Calculated properties

BaPdO3 [C2/m], (010) surface, 8.4 Å film
functional: HSE06
computed minimum vertical band gap: 2.917 eV

BaCaO2 [Pnma], (010) surface, 9.2 Å film
functional: PBEsol
computed minimum vertical band gap: 1.261 eV

CaAuSb, (10-10) film, about 8 Å thick, with Ag for the outermost Au
functional: HSE06
computed minimum vertical band gap: 0.508 eV

hexagonal ZrSe$_{2}$ [P6$_{3}$mc, #186]
functional: HSE12
computed minimum vertical band gap: 2.119 eV
hole effective mass m$_{h}$* harmonically averaged over directions: 0.289 m_0
measured: ZrSe2 (P-3m1): smallest direct gap = 1.61 eV

monoclinic GaScY$_{2}$N$_{4}$ [C2/m, #12]
functional: PBEsol
computed minimum vertical band gap: 1.274 eV

monoclinic Hg$_{2}$SnCs$_{2}$Te$_{4}$ [C2/m, #12]
functional: r2SCAN+rVV10
computed minimum vertical band gap: 0.827 eV

monoclinic In$_{2}$ZnAg$_{2}$S$_{5}$ [Cm, #8]
functional: HSE06
computed minimum vertical band gap: 1.285 eV

orthorhombic SnPb$_{4}$Se$_{2}$Te$_{3}$(010) surface [Imm2, #44], thickness t = 6.3 Å
functional: HSE06
computed minimum vertical band gap: 1.430 eV

rhombohedral Ga$_{3}$B$_{2}$P$_{3}$Sb$_{2}$(11$\bar{2}$0) surface [R3m, #160], thickness t = 3.8 Å
functional: HSE06
computed minimum vertical band gap: 1.881 eV

PbGeTeO6 [P312], (11-20) surface, 7.7 Å film
functional: LDA
computed minimum vertical band gap: 2.393 eV

tetragonal CaKAs(100) surface [P4/nmm, #129], thickness t = 10.1 Å
functional: HSE06
computed minimum vertical band gap: 1.661 eV

tetragonal InBN$_{2}$(110) surface [I$\bar{4}$2d, #122], thickness t = 7.9 Å
functional: HSE06
computed minimum vertical band gap: 2.109 eV

NaScGe2O6 [C2/c], (001) surface, 10.7 Å film
functional: r2SCAN
computed minimum vertical band gap: 2.293 eV

rhombohedral PbLa$_{2}$I$_{2}$ [R$\bar{3}$m, #166], two-dimensional (2D) nanosheet, number of layers: 2
functional: r2SCAN+D3(BJ)
computed minimum vertical band gap: 0.661 eV

Cs3Rb2I5 [C2/m]
functional: GW (G0W0 from r2SCAN)
computed minimum vertical band gap: 6.062 eV

monoclinic Zn$_{2}$Pb$_{3}$S$_{5}$(010) surface [C2/m, #12], thickness t = 4.1 Å
functional: vdW-DF2
computed minimum vertical band gap: 1.773 eV

monoclinic TiBaO$_{3}$ [P2$_{1}$/m, #11]
functional: r2SCAN+rVV10+SOC
computed minimum vertical band gap: 4.228 eV
measured: TiBaO3 (P4mm): smallest direct gap = 3.05 eV (298 K, optical absorption)

tetragonal TlFr$_{4}$Br$_{5}$(100) surface [I4, #79], thickness t = 11.3 Å
functional: MS0
computed minimum vertical band gap: 4.301 eV

orthorhombic Lu$_{2}$S$_{2}$Te(010) surface [Immm, #71], thickness t = 7.8 Å
functional: PBEsol
computed minimum vertical band gap: 1.812 eV

triclinic ReTe$_{2}$ [P$\bar{1}$, #2]
functional: HSE06+D3
computed minimum vertical band gap: 1.310 eV
hole effective mass m$_{h}$* harmonically averaged over directions: 0.527 m_0

hexagonal NaBC(11$\bar{2}$0) surface [P6$_{3}$/mmc, #194], thickness t = 5.6 Å
functional: HISS
computed minimum vertical band gap: 1.902 eV

hexagonal GaInSeTe [P6$_{3}$mc, #186]
functional: HSE06+D3
computed minimum vertical band gap: 1.327 eV

rhombohedral Ga$_{2}$InB$_{2}$P$_{5}$ [R3m, #160]
functional: LDA
remark: doubtful: the gap is so narrow that the bands may be crossed or inverted
computed minimum vertical band gap: 0.183 eV

CaBi2O4 [R-3m], sheet, 1 layer
functional: HSE06
computed minimum vertical band gap: 4.307 eV

MgBeSn2As4 [I-4], (100) surface, 11.6 Å film
functional: HSE06
computed minimum vertical band gap: 1.247 eV

monoclinic PbLi$_{2}$GeS$_{3}$Se [Cm, #8]
functional: HSE06
computed minimum vertical band gap: 3.067 eV

trigonal Al$_{3}$InAs$_{2}$Sb$_{2}$(11$\bar{2}$0) surface [P3m1, #156], thickness t = 4.2 Å
functional: HSE03
computed minimum vertical band gap: 2.183 eV

orthorhombic NbK$_{3}$O$_{2}$S$_{2}$(110) surface [Fmm2, #42], thickness t = 10.3 Å
functional: HISS
computed minimum vertical band gap: 4.125 eV

orthorhombic TlOCl [Pmmn, #59]
functional: vdW-DF3-opt2
computed minimum vertical band gap: 1.128 eV

orthorhombic TiInF$_{5}$(010) surface [Imm2, #44], thickness t = 8.9 Å
functional: HSE06
computed minimum vertical band gap: 3.304 eV

orthorhombic HgSe [Pnma, #62], two-dimensional (2D) nanosheet, number of layers: 1
functional: HISS
computed minimum vertical band gap: 2.040 eV
hole effective mass m$_{h}$* harmonically averaged over directions: 0.301 m_0
measured: bulk HgSe (F-43m): band gap = 0.0 eV (zero-gap material)

hexagonal MoTe$_{2}$ [P$\bar{6}$m2, #187], two-dimensional (2D) nanosheet, number of layers: 4
functional: OFR2
computed minimum vertical band gap: 1.049 eV
measured: bulk MoTe2 (P63/mmc): smallest direct gap = 1.03 eV (room-temperature photoluminescence)